First-principles data

three-coordinated vacancy in HfO₂ (Δμ(O) = −3.7 eV) / hybrid DFT (HSE06) / relaxation energy of the first electron 1.28 eV / optical depth of the first electron 3.38 eV / binding energy 0.000 eV
zinc-blende cuprous bromide / r²SCAN+D4 / volume 22 Å³ per atom [experiment: volume = 23.09 Å³/atom (diffraction)]
tetragonal Rb₆Sr₃P₄S₁₆ (space group I4̄c2) / r²SCAN+U, at the ground state's structure / estimated depth of Eu²⁺'s 5d level below the conduction band 1.13 eV
YTaC2 (space group R-3m) / DFT (r2SCAN) / density 9.28 g/cm³ / energy above competing phases -13 meV/atom / cohesive energy 7.46 eV/atom / states at Fermi level 0.14 per eV per atom
tetragonal Cu₂Al (space group I4/mmm), (110) face / RPBE (remark: on (110), nearest to Cu) / barrier to splitting gaseous H2 in RPBE 0.93 eV / transition-state energy for splitting H2 in RPBE 0.93 eV / energy of H2's fragments side by side in RPBE 0.20 eV
hexagonal YPt₂Sn (space group P6₃/mmc) / DFT (r2SCAN) / volume 20 Å³ per atom
orthorhombic SrHg₂F₆ (space group Immm) / DFT (r2SCAN) / energy of formation -2.5 eV per atom
tetragonal Hf₇Rh₈Hg₃Cd₂ (space group P4/mmm) / r²SCAN+rVV10 / density 13.23 g/cm³ / energy above competing phases 41 meV/atom / cohesive energy 5.59 eV/atom / states at Fermi level 0.57 per eV per atom
orthorhombic Th₄Rh₄PbSn (space group Pmmm) / DFT (r2SCAN) / density 12.10 g/cm³ / energy above competing phases 108 meV/atom / cohesive energy 5.97 eV/atom / states at Fermi level 0.36 per eV per atom
D03 LaMg₃ / r²SCAN+rVV10 / volume 26 Å³ per atom [experiment: volume = 26.16 Å³/atom (diffraction)]
orthorhombic CaSi₂B₂O₈ (space group Pnma) / an optimally tuned hybrid (PBE-based) / computed excess of the least direct gap over the band gap, by the optimally tuned hybrid 0.00 eV / tuned share of exact exchange at short range 37.0 % / spread of the Wannier function that it's tuned on 0.81 Å²
CuI, doped with 10^16.5 cm⁻³ Na, grown at 340 °C with anion share 0.75 / VASP (PBEsol with hybrid band edges) / log10 of the holes per cm³ 19.11 / log10 of the compensating charge per cm³ 18.03 / log10 of the solubility per cm³ 17.19 / supersaturation -0.0842 eV
crystal of ZnTe grown at anion share 1 and a temperature of 1000 °C, with lithium doping of 10^20.5 per cm³ / VASP (PBEsol with hybrid band edges) (remark: in holes, at the solubility limit) / log10 of the doping limit per cm³ 18.93
CH3 on Si(111) at −2.5% strain / our DFT code (LDA) (remark: counted from the hydrogen-terminated face) / added surface stress 0.180 N/m
hexagonal AgCl (silver(I) chloride) (space group P6₃/mmc) / r²SCAN+rVV10 / energy of formation -0.7 eV per atom [experiment: AgCl (chlorargyrite, Fm-3m): formation enthalpy = -127.1 kJ/mol, or -0.6587 eV/atom (298.15 K)]
Lu2MgOs (space group Fm-3m) / r²SCAN+rVV10 / energy of formation -0.2 eV per atom
tetragonal NaYTiO₄ (space group P4̄2₁m) / an optimally tuned hybrid (PBE-based, with a spin-orbit correction) / computed excess of the least direct gap over the band gap, by the optimally tuned hybrid 0.00 eV
tetragonal Nd₂Cu₂Cd (space group P4/mbm) / DFT (r2SCAN) / density 7.68 g/cm³ / energy above competing phases 13 meV/atom / states at Fermi level 0.89 per eV per atom
crystal of MoSe₂ grown at anion share 1 and a temperature of 700 °C, with niobium doping of 10^20.7 per cm³ / VASP (PBEsol with hybrid band edges) (remark: an upper limit) / log10 of the compensating charge per cm³ 12
orthorhombic BaPd₄Cd (space group Cmmm), (010) face / DFT (r2SCAN) / surface energy 1.1 J/m²
threefold vacancy beside Sc and Al in HfO2, 4.4 nm on 3.7 nm of SiO2 / VASP (HSE06 single points, Freysoldt) / binding energy 2.02 eV / memory window 2.64 V / log10 of the retention time in s 6.33 / log10 of the erase time in s -3.69
tetragonal AcPt₂Si₂ (space group P4/nmm), (111) face / DFT (r2SCAN) / surface energy 1.1 J/m²
2H-gallium(II) sulfide / hybrid DFT (HSE06) / computed band gap 2.3 eV [experiment: band gap = 2.52 eV (layered hexagonal, photoconductivity spectroscopy)]
cubic YThRu₂ (space group Pm3̄m) / r²SCAN+rVV10 / density 10.46 g/cm³ / energy above competing phases 40 meV/atom / cohesive energy 6.41 eV/atom / states at Fermi level 0.47 per eV per atom
hexagonal Ni₂Pd₂Bi₃Sb (space group P6̄m2) / DFT (r2SCAN) / density 10.96 g/cm³ / energy above competing phases 36 meV/atom / cohesive energy 3.55 eV/atom / states at Fermi level 0.51 per eV per atom
orthorhombic KLuCdTe₃ (space group Cmcm) / r²SCAN+rVV10 / energy of formation -1.2 eV per atom
InP containing 1×10¹⁵ cadmium atoms per cm³ and subjected to −0.6% strain / VASP (r²SCAN) / binding energy 43.7 meV / rms radius 2.36 nm
orthorhombic NaBi₃O₄Br₂ (space group Amm2) / DFT (r2SCAN) / electronic permittivity by r2SCAN 5.06
ErScIr2 (space group Fm-3m), (110) surface / PET-MAD (on structures that it relaxed, not DFT) / barrier to splitting gaseous N2 by a learned potential, which relaxed the structures 0.36 eV / barrier to splitting adsorbed N2 by a learned potential, which relaxed the structures 1.12 eV
CdTe–ZnTe alloy (50% ZnTe) doped with P to 10^19.3 cm⁻³, grown at 1000 °C, anion share 0.42 and a hydrogen partial pressure of 10^0 bar, with a post-growth anneal at 400 °C / our DFT code (r²SCAN) / log10 of the holes per cm³ 19.30 / acceptor level 0.0472 eV / log10 of the compensating charge per cm³ 14.54 / supersaturation -0.355 eV
orthorhombic Rb₂PdTe₂ (space group Immm) / r²SCAN+rVV10 / volume 35 Å³ per atom
orthorhombic HfIrPt (space group Pnma) / DFT (r2SCAN) / density 19.10 g/cm³ / energy above competing phases 74 meV/atom / cohesive energy 7.37 eV/atom / states at Fermi level 0.46 per eV per atom